Calculated properties

r2SCAN run on TaMoN (P4/nmm) finished: bulk modulus = 323 GPa
PBE run on tetragonal Ti3Fe10Si7 (I4/mmm) finished: net moment = 0.0 μB per atom
LDA run on β-zirconium monosilicide, compare: elements finished: volume in LDA = 16.91 Å³ per atom, formation energy in LDA = -1.021 eV per atom [experiment: volume 17.49 Å³/atom (diffraction); ZrSi (phase not stated): formation enthalpy -35 kcal/mol (298 K)]
r2SCAN+U run on tetragonal CsNiO2 (I-42d) finished: energy of formation = -1.2 eV per atom